DFT results

When CdZnS₂ [P4/mmm] (lattice fixed to that of CdZnSe₂) is calculated with LDA, the density of electronic states g(E) within roughly 0.2 eV on either side of the Fermi level is 0.261 states/eV per atom and the average vF is 3.243 10⁵ m/s.
When C12H10Se2 [P21/c] is calculated with r2SCAN+D3(BJ), the calculated band gap is 2.22 eV.
We ran r2SCAN+D3(BJ) on C₄H₂₀Cl₆Ir₂O₆ [P1̄] ((001) in-plane biaxial strain of +1.6%, no out-of-plane cell relaxation) and found that its average distance from each atom to its closest neighbor is 1.291 Å, its minimum first-shell coordination distance d_min of H is 0.978 Å and its maximum distance from H to its first-shell neighbors is 1.090 Å.
When AuGaS₂ [I4̄2d] is calculated with r2SCAN (remark: without LO-TO splitting), the top zone-centre optical mode is 364 1/cm.
We ran BEEF-vdW on SrGaTaO₅ [C2/c] (-0.75% uniaxial deformation along [010]) and found that its calculated smallest valence-to-conduction band gap at the same k-point is 3.803 eV.
When PtIn₂GeO₆ [R3] (+3.6% strain along the [0001] axis, no transverse cell relaxation) is calculated with LDA, the strain energy is 8.986 meV/atom and the uniaxial stress (+ tensile, − compressive) is 6.859 GPa.
We ran PET-OMat-S (machine-learned potential) on Pt₄NiCuGa₂ [P4/mmm] and found that its formation enthalpy is -0.42 eV atom⁻¹.
We ran LDA on CaMnPH [P6₃mc] (remark: not the ground state; doubtful) and found that its formation enthalpy is -0.63 eV atom⁻¹.
We ran r2SCAN on Sc₃Ag₃CrSe₈ [R3̄m] and found that its ρ_calc is 5.593 g/cm3, its average distance from each atom to its closest neighbor is 2.668 Å, its lattice constant a is 7.699 Å, its cell length c is 19.82 Å and its avg. NN distance at the Cr site (6 neighbors) is 2.585 Å.
As measured, unstrained Cu2HgGeS4 (high-temperature orthorhombic, Pmn21) has a band gap of 1.6 eV. We ran HSE06 on stannite-type Cu₂HgGeS₄ (-1% uniaxial deformation along [100]) and found that its calculated band gap is 1.20 eV.
When alpha-Mg2V2O7 [P21/c] (-2% uniaxial strain along [010]) is calculated with N12, the strain energy is 2.176 meV/atom and the uniaxial stress (+ tensile, − compressive) is -2.769 GPa.
We ran HSE06 on Ag₂HgSiS₄ [Pmn2₁] (under biaxial strain of -4.5% in the (001) plane) and found that its lattice constant a is 7.354 Å, its b lattice parameter is 6.755 Å, its cell length c is 6.893 Å, its ρ_calc is 5.554 g/cm3, its average distance from each atom to its closest neighbor is 2.257 Å and its minimum first-shell coordination distance d_min of Si is 2.113 Å.
When SrGeV2O8 [P-3] is calculated with r2SCAN (remark: doubtful), the orientationally averaged effective hole mass (harmonic average) is 2.705 m_e.
When Nb₂WVSe₈ [Cmmm] is calculated with r2SCAN, the density of electronic states g(E) within roughly 0.4 eV on either side of the Fermi level is 0.602 states/eV per atom and the spin polarization near the Fermi level is 5.88 %.
We ran r2SCAN on Ag₂UF₈ [I4/mmm] (remark: doubtful) and found that its conduction-band effective mass is 4.56 m_e.
We ran GW (G0W0 from PBE) on Hf₃ZrO₈ [P4̄m2] (under biaxial strain of -3% in the (001) plane) and found that its calculated smallest valence-to-conduction band gap at the same k-point is 6.170 eV.
We ran HSE06 on CaCuAsF [P4/nmm] (remark: doubtful: it includes the strain energy of another functional's geometry) and found that its formation enthalpy is -1.82 eV atom⁻¹.
When TaVO₅ [Pmc2₁] is calculated with LDA, the conduction-band effective mass is 1.64 m_e.
When Hf₂TaVSi₄ [Pmm2] is calculated with r2SCAN, the density of electronic states g(E) within roughly 0.2 eV on either side of the Fermi level is 0.466 states/eV per atom.
Experimentally, BaTiO3 (P4mm) has an electron mass of 6.5 m_e (n-type). We ran r2SCAN on cubic barium titanate [Pm3̄m] (under 16 GPa pressure) and found that its conduction-band effective mass is 0.59 m_e.
We ran SevenNet-0 (machine-learned potential) on LaYO₂Te [I4mm] and found that its Hill shear modulus is 25.95 GPa, its VRH Young's modulus is 68.72 GPa, its elastic stiffness c11 is 129.7 GPa, its elastic stiffness c12 is 50.53 GPa, its elastic stiffness c13 is 37.23 GPa and its elastic stiffness c33 is 90.03 GPa.
We ran PET-MAD-S 1.6 (machine-learned potential) on SrAg2GeS3Se [P21] and found that its atomic volume is 23.4 A^3/atom.
When GaSCl [P3m1] is calculated with RPA@r2SCAN, the relative total energy (R3m phase taken as zero) is 1.21 meV/atom.
As measured, PbFe0.5Nb0.5O3 (perovskite, Cm) has a band gap of 2.55 eV (powder, UV-Vis spectroscopy). We ran HSE06 on Pb₂FeNbO₆ [Fm3̄m] (remark: not the ground state) and found that its calculated band gap is 2.49 eV.